| crystal | space group | case | theory | remark | V/N [Å³ per atom] | experiment |
|---|---|---|---|---|---|---|
| BiKSSe | R3m, #160 | - | SCAN+rVV10 | - | 28.4 | - |
| RuIr2 | Immm, #71 | - | r²SCAN | - | 14.0 | - |
| MgLiCsTe2 | I-4m2, #119 | - | WC | - | 32.7 | - |
| epsilon-InSe | P-6m2 | +1.5% uniaxial strain along [11-20] | r²SCAN+D3(BJ) | - | 29.7 | - |
| Sr3SeTe2 | P-3m1, #164 | - | GGA-PBEsol | - | 34.0 | - |
| PbCs2I4 | C2/m, #12 | - | HSE06 | - | 49.8 | - |
| BaSr2Pb3Se4S2 | C2 | - | PET-MAD-S 1.6 (machine-learned potential) | - | 30.2 | - |
| Al2Ga2PN3 | Pmm2, #25 | - | r²SCAN | - | 12.8 | - |
| AgBiTe2 | R-3m | - | r²SCAN | - | 29.6 | AgBiTe2 (P-3m1): volume 29.89 Å³/atom (diffraction) |
| Bi3Mn6Se2S | C2/m, #12 | - | HSE06 | not the ground state | 22.5 | - |
| ordered Rb2Se0.5Te0.5 | R-3m, #166 | - | r²SCAN+D4 | - | 47.2 | - |
| MnIrCo4 | F-43m | - | HSE06 | - | 12.4 | - |
| Ge5SSe3Te | R3m | -1% biaxial strain in the (0001) plane | HSEsol | - | 22.3 | - |
| Ca3AsFBr2 | P4/mmm, #123 | - | GGA-PBEsol | - | 26.6 | - |
| SnO2 (stannic oxide) | Pnma, #62 | - | MS-B86bl | - | 12.0 | SnO2 (P42/mnm): volume 11.91 Å³/atom (diffraction) |
| NbOCl2Br | C2/m | - | PET-OMAD-S+D3(BJ) (machine-learned potential) | - | 22.3 | - |